First-principles data

Formula	Space group	Case	experimental value	Method	Result
La<sub>2</sub>YAl<sub>3</sub>O<sub>9</sub>	Cmmm	-	-	PBE0@PBE	computed band gap 5.7 eV
Ti6Co16SiAs6	Fm-3m	-	-	DFT (PBE)	volume 12 Å³/atom
TiTaSi<sub>2</sub>	P-6m2	-1.2% biaxial strain in the (010) plane	-	DFT (PBEsol)	density of states within about 0.2 eV of the Fermi level 0.480 states/eV per atom; mean Fermi velocity 5.824 10⁵ m/s
3C-SiC	F-43m	+1.5% biaxial strain in the (110) plane	unstrained SiC (F-43m): volume = 10.35 Å³/atom (diffraction)	PBE+D3(BJ)	volume 11 Å³/atom